| crystal | space group | case | functional | remark | result | expt. |
|---|---|---|---|---|---|---|
| VSe2 | R-3m, rhombohedral | on the lattice of TaSe2 | PBE+D3(BJ) | - | mean Fermi velocity 2.479 10⁵ m/s; largest spin moment on one atom 0.917 μB; Drude plasma energy (mean over directions) 2.301 eV; Drude plasma energy (in the basal plane) 2.778 eV; resistivity times mean free path, ρλ (mean over directions) 31.96 10⁻¹⁶ Ω m²; resistivity times mean free path, ρλ (in the basal plane) 22.02 10⁻¹⁶ Ω m² | - |
| rutile-type NiF2 | - | +3% biaxial strain in the (001) plane | DFT-LDA | doubtful | lowest optical phonon at the zone centre (negative if imaginary) 121.2 cm⁻¹ | - |
| ZrSnBa2O6 | P4/mmm, tetragonal | - | DFT (PBEsol) | - | lowest optical phonon at the zone centre (negative if imaginary) 83.33 cm⁻¹ | - |
| ordered Ge0.5Si0.5O2 | P-421m, tetragonal | +2.4% biaxial strain in the (001) plane | DFT (PBEsol) | - | computed smallest direct gap 2.723 eV | - |
| Ni2AsSb | P-6m2 | - | DFT (PBEsol) | - | elastic constant C13 106.3 GPa; elastic constant C33 212.4 GPa; elastic constant C44 50.59 GPa | - |
| CoPt2Ni9 | Cmmm | - | DFT (PBE) | - | energy of formation -0.04 eV per atom | - |
| In4CsSe3 | P4/mmm, tetragonal | - | PET-OMAD-S (machine-learned potential) | - | energy of formation -0.32 eV per atom | - |
| Al2ScInSb4 | Pmm2, orthorhombic | - | DFT (PBE) | doubtful: it includes the strain energy of another functional's geometry | energy of formation -0.20 eV per atom | - |
| B5AlSb6 | P3m1, trigonal | - | PET-OMAD-S (machine-learned potential) | - | elastic constant C44 45.76 GPa | - |
| SnCdSeTe | P4/mmm, tetragonal | - | PET-MAD-S 1.6 (machine-learned potential) | - | volume 27.7 Å³ per atom | - |
| beta-CuCl | - | +1.6% uniaxial strain along [1-100] | RPBE | - | computed smallest direct gap 0.567 eV | unstrained CuCl (zincblende, F-43m): band gap 3.43 eV (4.2 K, direct) |
| beta-Ge3N4 | P63/m, hexagonal | -1% biaxial strain in the (0001) plane | DFT (PBE) | - | lattice constant a 8.075 Å; lattice constant c 3.139 Å; density 5.132 g/cm³; mean distance to the nearest neighbour 1.851 Å; shortest distance from Ge to its first shell of neighbours 1.846 Å; longest distance from Ge to its first shell of neighbours 1.860 Å | unstrained Ge3N4 (phase not stated): density 5.25 g/cm³ (300 K); unstrained Ge3N4 (β, P63/m): a = 8.028, c = 3.077 Å |
| Sn2CSiO8 | C2, monoclinic | +3% biaxial strain in the (100) plane | PBEsol+D3(BJ) | - | computed band gap 2.40 eV | - |
| PtZrS4 | P2/m, monoclinic | -4.5% uniaxial strain along [010], other dimensions held | DFT (PBEsol) | - | computed band gap 0.50 eV | - |
| 1T-CrTe2 | P-3m1 | - | DFT-LDA | - | net moment 0.76 μB per atom | saturation moment per atom 0.7 μB (magnetisation) |
| cubic perovskite SnPbO3 | - | - | optB88-vdW | - | volume 14.4 Å³ per atom | SnPbO3 (Fd-3m): volume 15.39 Å³/atom (diffraction) |
| VWC2 | R-3m | on the lattice of TaWC2 | vdW-DF-C09 | - | density of states within about 0.2 eV of the Fermi level 0.609 states/eV per atom; mean Fermi velocity 5.003 10⁵ m/s | - |
| GaAl2As3 | P3m1 | - | GW (G₀W₀@PBE) | - | computed band gap 1.68 eV | - |
| CuCdS2 | R3m, rhombohedral | - | PET-OMat-S (machine-learned potential) | - | elastic constant C44 12.11 GPa; Poisson's ratio (Hill average) 0.391; longitudinal speed of sound in a polycrystal 4.190 km/s; transverse speed of sound in a polycrystal 1.772 km/s; elastic Debye temperature 214.5 K | - |
| ScInNa2F6 | Fm-3m, cubic | - | vdW-DF-C09 | doubtful: it includes the strain energy of another functional's geometry | energy of formation -3.09 eV per atom | - |
| AlBAs2 | R3m, rhombohedral | on the lattice of GaBAs2 | r2SCAN meta-GGA | - | mean distance to the nearest neighbour 2.175 Å; mean distance from the Al site to its 4 nearest neighbours 2.371 Å | - |
| ordered HfS0.25Se1.75 | P3m1, trigonal | +2% biaxial strain in the (0001) plane | rev-vdW-DF2 | - | strain normal to the (0001) plane -0.857 % | - |
| RuPt | P-6m2 | - | DFT-LDA | - | density of states within about 0.2 eV of the Fermi level 1.380 states/eV per atom; mean Fermi velocity 3.592 10⁵ m/s | - |
| orthorhombic PtSi | Pnma | - | LAK | - | density of states within about 0.2 eV of the Fermi level 0.215 states/eV per atom | - |
| B2NAs | Pm, monoclinic | +3% shear strain between [001] and [010] | PET-MAD-S 1.6 (machine-learned potential) | doubtful: it relaxed to a cell whose proportions differ from the given one's by over 8% | energy relative to the unstrained cell 4.988 meV/atom; shear stress 5.108 GPa | - |
| TaPBr | P-3m1 | - | DFT-LDA | - | density of states within about 0.4 eV of the Fermi level 0.422 states/eV per atom | - |
| Cu2NiRu | R3m, rhombohedral | - | MACE-MPA-0 (machine-learned potential) | - | lowest optical phonon at the zone centre (negative if imaginary) 84.77 cm⁻¹ | - |
| Cd4SnSiO8 | P2/m | on the lattice of Zn4SnSiO8 | DFT (PBE) | - | mean distance to the nearest neighbour 1.968 Å; mean distance from the Cd site to its first shell of neighbours 2.199 Å | - |
| FeSi-type CoSi | - | +3% shear strain between [001] and [110] | MACE-MPA-0+D3(BJ) (machine-learned potential) | - | energy relative to the unstrained cell 4.357 meV/atom; shear stress 4.437 GPa | - |
| h-ScN | - | - | B3LYP | - | computed band gap 1.90 eV | ScN (rock salt, Fm-3m): band gap 1.2 eV (ARPES) |
| GaCa3 | Fm-3m, cubic | at 2 GPa | r2SCAN meta-GGA | - | computed band gap 0.00 eV | - |
| Ca4CsAsO3 | P-6m2, hexagonal | - | PBE0@PBE | - | computed band gap 2.93 eV | - |